DFT results

When bulk NaBr (Fm-3m) is measured, the band gap is 7.4 eV. With PBEsol, we obtain for the (001) surface of B1 sodium bromide (t_film = 8.9 Å) a computed band gap E_g of 4.24 eV.
With PBE, we obtain for O substituting for N in zinc-blende GaN (F-43m) (1 in 16) (remark: doubtful) a substitution energy E_sub of -1.06 eV.
Calculations on a two-dimensional crystal of Sb2Se2Te with PBE+D3 yield a conduction band minimum below the vacuum level of 4.75 eV.
Experimentally, BiFeO3 (R3c) has an ordered moment of 4.11 μB (rhombohedrally distorted perovskite, single crystal, for Fe). Calculations on α-bismuth ferrite with PBEsol yield a maximum site-projected spin moment of 3.610 μB.
With PBEsol, we obtain for Al5BO (C2, #5) an electronic DOS in a window of about ±0.4 eV centered on the Fermi energy of 0.145 states/eV per atom and a formation energy referenced to the R-3m phases of B6O and Al6O of 115.8 meV per atom.
With PBE+D3(BJ), we obtain for Hf2SSeTe2 (P3m1, #156) an a-axis lattice constant of 3.760 Å and a lattice parameter c of 25.20 Å.
With PBEsol, we obtain for GeSiCSn (P3m1, #156) a formation energy per atom of 0.38 eV per atom.
When BaMgC2O6 (R-3m) is measured, the formation enthalpy is -2351 kJ/mol (powder, 298.15 K, temperature dependence of the solubility product). With PBEsol, we obtain for BaMgC2O6 (R-3m) a formation energy per atom of -2.22 eV per atom.
With PBEsol, we obtain for Ti8CN3 (Cmmm) an a-axis lattice constant of 6.956 Å, a cell length b of 6.961 Å, a lattice parameter c of 6.063 Å, a mass per unit volume of 4.943 g/cm3, an avg. NN distance r_NN of 2.063 Å and a smallest interatomic separation of 2.056 Å.
With LDA, we obtain for the (110) surface of ZnCoFeCr (F-43m, #216) (t_film = 8.2 Å) (remark: doubtful) a net magnetization of 0.95 μB per atom.
With MACE-MPA-0 (machine-learned potential), we obtain for In5AlAg6O12 (P-31m, #162) a B_0 of 108 GPa.
With PBE, we obtain for In4Al3GaN8 (Pm) an effective mass of electrons of 0.13 m_0.
With rigid-ion Morse (force field), we obtain for ordered Sn0.5Ge0.5O2 (Cmmm, #65) a Hill-averaged shear modulus G_H of 136.7 GPa and a VRH Young's modulus of 346.2 GPa.
Calculations on the neutral selenium vacancy (next to 2 Bi and 4 Sb) in a sheet of Bi3Sb3Se4Te5 (30-atom supercell, elemental reference states) with MACE-MPA-0 (machine-learned potential) yield a ΔE_f of 1.38 eV.
Calculations on the (111) surface of SrBi3 (Pm-3m) (14.4 Å film) with vdW-DF-cx yield an electronic DOS in a window of about ±0.2 eV centered on the Fermi energy of 0.617 states/eV per atom.
With PBEsol, we obtain for the (110) surface of BaWO4 (I41/amd) (8.5 Å film) a conduction band minimum below the vacuum level of 2.90 eV.
Calculations on Ge5Si2C (P3m1, #156) with PBE yield an electronic DOS in a window of about ±0.4 eV centered on the Fermi energy of 0.101 states/eV per atom.
Calculations on the (010) surface of silver copper sulfide (AgCuS) (Pnma, #62) (t_film = 7.9 Å) with PBEsol yield a conduction band minimum below the vacuum level of 4.14 eV.
Calculations on the (100) surface of Sr2ZrSnO6 (P4/mbm) (8.7 Å film) with PBE yield an avg. NN distance r_NN of 2.128 Å, a z_max − z_min of the slab's atomic positions of 7.878 Å and a smallest interatomic separation of 1.934 Å.
With r2SCAN, we obtain for the (11-20) surface of Pt2Ti2GeSi (R3m, #160) (t_film = 6.2 Å) an avg. NN distance r_NN of 2.477 Å, a z_max − z_min of the slab's atomic positions of 4.423 Å and a smallest interatomic separation of 2.398 Å.
With PBE+D3(BJ), we obtain for neutral copper in an interstitial position in SnPb2I6 (P-3m1, #164) (supercell of 36 atoms) a largest displacement of a host atom of 0.151 Å.
With PBE0@PBE, we obtain for the (100) surface of Bi2Li2Se3S (Imm2, #44) (t_film = 14.0 Å) a computed band gap E_g of 1.81 eV.
With PBEsol, we obtain for the (100) surface of ReGe2 (C2/m, #12) (t_film = 12.0 Å) an electron work function of 4.69 eV.
With PBEsol, we obtain for aluminum incorporated on the tin sublattice (site 2 of 2) in Sn2GeSiO8 (Pm, #6) (Al doping level: 25%) (remark: doubtful) a total spin moment per cell of 0.040 μB and a maximum site-projected spin moment of 0.012 μB.
In experiments on Ga0.6Al0.4As (alloy, F-43m), the band gap is 1.92 eV (film, 296 K, band-edge photoluminescence peak energy, composition by AES). Calculations on the (11-20) surface of ordered Ga0.6Al0.4As (R3m, #160) (t_film = 6.1 Å) with PBE yield a computed band gap E_g of 0.33 eV.
Experiment gives Co (Fm-3m) a mean surface energy of 2.282 J/m² (high temperature, near melting point). Calculations on the (001) surface of beta-cobalt (t_film = 15.6 Å) with MACE-MPA-0 (machine-learned potential) yield a surface energy γ of 2.61 J m-2.
With PBEsol, we obtain for Pt2Ge (P31m, #157) an a-axis lattice constant of 6.760 Å and a lattice parameter c of 3.460 Å.
With LDA, we obtain for a two-dimensional crystal of SnGeBi4Te8 (C2/m, #12) (1-layer) an ionisation energy of 5.19 eV.
Calculations on bismuth incorporated on the titanium sublattice in ordered Hf0.5Ti0.5O2 (P2/c, #13) (Bi doping level: 16.7%) with r2SCAN yield a total spin moment per cell of 1 μB and a maximum site-projected spin moment of 0.125 μB.
With LDA, we obtain for carbon incorporated on the nitrogen sublattice (site 6 of 8) in ordered Ge0.5Si2.5N4 (Pm, #6) (substituted fraction x = 1/16) (remark: doubtful: it includes the strain energy of another functional's geometry) a substitution energy E_sub of 4.34 eV.
With rVV10+U, we obtain for vanadium incorporated on the titanium sublattice in ordered Zr0.5Ti0.5S2 (P-3m1, #164) (substituted fraction x = 1/4) (remark: doubtful: the moment doesn't fit the electron count, so bands are partly filled on this k-mesh) a total spin moment per cell of 1.732 μB and a maximum site-projected spin moment of 1.768 μB.
With PBEsol, we obtain for the (100) surface of WGeSi (P4/nmm, #129) (t_film = 8.1 Å) an avg. NN distance r_NN of 2.573 Å, a z_max − z_min of the slab's atomic positions of 6.807 Å and a smallest interatomic separation of 2.498 Å.